| Crystal | Symmetry | System | Method | Remark | Result | lab value |
|---|---|---|---|---|---|---|
| cubic antiperovskite Ca3GeO | Pm-3m | - | DFT-r2SCAN | - | calculated widest band gap in the vicinity of the Fermi level 0.237 eV; calculated HOMO-LUMO gap 0.237 eV | Ca3GeO (Imma): band gap 0.8 eV (powder, diffuse reflectance) |
| triclinic Pb7 Se8 Sn1 | P1̄ | neutral vacant selenium site (Va(Se)) (site 3 of 4), 32-atom cell | evGW@r²SCAN | - | calculated widest band gap in the vicinity of the Fermi level 0.299 eV; calculated HOMO-LUMO gap 0.299 eV | - |
| YAgZrS4 | Imma | neutral S vacancy (next to 1 Ag, 1 Y and 2 Zr), 28-atom cell | DFT-r2SCAN | - | calculated widest band gap in the vicinity of the Fermi level 1.024 eV; calculated HOMO-LUMO gap 1.024 eV | - |
| monoclinic Ga1 N6 Sc2 Y3 | Cm | neutral scandium-on-yttrium antisite defect (Sc(Y)) (site 3 of 3), 36-atom cell | DFT-HSE06 | - | calculated widest band gap in the vicinity of the Fermi level 1.721 eV; calculated HOMO-LUMO gap 1.721 eV | - |
| rhombohedral Cd3 In1 O6 Sc1 | R3m | gold atom occupying a cadmium lattice site (Au(Cd)) (site 2 of 3), 1 in 12 | DFT-HSE06 | doubtful: a hybrid seldom loses a moment, so this one has probably kept a false state from its start | calculated widest band gap in the vicinity of the Fermi level 1.065 eV; calculated HOMO-LUMO gap 0.000 eV; net spin magnetic moment per cell 0.000 μB; max. atomic spin moment ms 0.000 μB | - |
| 4H-zinc(II) sulfide | - | tin atom occupying a sulfur lattice site (Sn(S)) (site 1 of 2), 1 in 16 | B3PW91 | doubtful | calculated widest band gap in the vicinity of the Fermi level 0.467 eV; net spin magnetic moment per cell 0.500 μB; max. atomic spin moment ms 0.157 μB | undoped ZnS (4H, P63mc): band gap 3.85 eV |
| tetragonal ordered In₀.₂₅Al₀.₇₅Sb | P4̄m2 | tellurium atom occupying an antimony lattice site (Te(Sb)) (next to 4 Al), 1 in 16 | DFT-r2SCAN | - | calculated widest band gap in the vicinity of the Fermi level 1.101 eV; calculated HOMO-LUMO gap 0.000 eV | - |
| triclinic Ba1 I4 O12 Pd1 | P1 | - | HSEsol | - | calculated widest band gap in the vicinity of the Fermi level 3.855 eV; calculated HOMO-LUMO gap 3.855 eV | band gap 1.97 eV (UV-vis diffuse reflectance) |